Computed values

Q: What does GGA-PBEsol give for delta-tungsten monocarbide (at 2.5 GPa)?
A: The (V − V<sub>0</sub>)/V<sub>0</sub> is -0.603 %.

Q: What does r²SCAN give for In (space group Fm-3m)?
A: The calculated bandgap is 0.00 eV.
As measured, In (phase not stated) has a band gap of 0 eV (a metal, no gap).

Task: estimate the MACE-MPA-0 (machine-learned potential) result for ordered Si<sub>0.5</sub>Ge<sub>0.5</sub> (space group P-6m2).
Answer: V/N 21.8 Å³/atom

Task: estimate the PET-OMAD-S (machine-learned potential) result for ordered In<sub>0.5</sub>Al<sub>0.5</sub>N (space group R3m) (remark: without LO-TO splitting).
Answer: ω<sub>max</sub>(Γ) 712 cm-1

Q: What does GGA-PBE give for rock salt sodium fluoride (space group Fm-3m)?
A: The direction-averaged hole mass m<sub>h</sub> (harmonic mean) is 2.496 m₀.

Task: estimate the PET-OMAD-S (machine-learned potential) result for L12 LaPd3 (space group Pm-3m) (-3.6% biaxial strain in the (001) plane, other dimensions held) (remark: without LO-TO splitting).
Answer: ω<sub>max</sub>(Γ) 217 cm-1

Task: estimate the GGA-PBEsol result for chalcopyrite cadmium silicon diarsenide.
Answer: density 5.067 g/cm3, mean nearest-neighbour distance 2.435 Å, lattice constant a 5.886 Å, c-axis length 10.98 Å and mean Si-site bond distance (CN = 4) 2.371 Å
When it is measured, the density is 5.117 g/cm³ (chalcopyrite, X-ray) and a = 5.885, c = 10.881 Å (chalcopyrite, 298 K).

Q: What does r²SCAN give for osbornite (titanium(III) nitride) (+1.2% [001] uniaxial strain)?
A: The phonon-limited basal-plane resistivity at room temperature is 16.81 uOhm cm, the e-ph resistivity at room temperature (I ∥ c) is 20.38 uOhm cm, the λ<sub>ep</sub> is 0.792 and the electronic mean free path at room temperature is 3.530 nm.
Experiment gives unstrained TiN (Fm-3m) a resistivity of 21.7 μΩ cm (bulk). Experiment gives unstrained TiN (fcc, Fm-3m) a resistivity of 21.7 μΩ cm (293 K).

Task: estimate the SevenNet-0 (machine-learned potential) result for AlGa<sub>2</sub>N<sub>2</sub>P (space group I-4m2).
Answer: Voigt–Reuss–Hill shear modulus 43.83 GPa, polycrystalline Young's modulus (Hill) 115.9 GPa, elastic tensor component C<sub>11</sub> 179.1 GPa, elastic tensor component C<sub>12</sub> 65.98 GPa, elastic tensor component C<sub>13</sub> 91.38 GPa and elastic tensor component C<sub>33</sub> 128.3 GPa

Task: estimate the GGA-PBEsol result for BeTe (space group F-43m) (-1% uniaxial strain along [111]).
Answer: direction-averaged hole mass m<sub>h</sub> (harmonic mean) 0.276 m₀, Voigt–Reuss–Hill shear modulus 41.67 GPa, polycrystalline Young's modulus (Hill) 102.3 GPa, elastic strain energy 0.924 meV per atom and stress along the uniaxial loading direction (positive for tension) -1.202 GPa

Q: What does SevenNet-l3i5 (machine-learned potential) give for WMoC (space group I-4m2)?
A: The elastic tensor component C<sub>44</sub> is 63.19 GPa, the polycrystalline Poisson's ratio ν (Hill average) is 0.353, the longitudinal sound velocity v<sub>l</sub> (polycrystalline) is 5.149 km s⁻¹, the transverse elastic wave velocity in the polycrystal is 2.457 km s⁻¹ and the Θ<sub>D</sub> (elastic) is 353.1 K.

Task: estimate the GGA-PBEsol result for NaMgAs (space group P4/nmm) (+2% biaxial strain in the (001) plane).
Answer: lattice constant a 4.463 Å, c-axis length 7.029 Å, density 2.898 g/cm3, mean nearest-neighbour distance 2.778 Å, shortest Na–neighbor distance in the first coordination shell 2.944 Å and first-shell Na bond distance (max.) 3.673 Å
In the lab, unstrained NaMgAs (P4/nmm) shows a = 4.417, c = 7.13 Å (diffraction).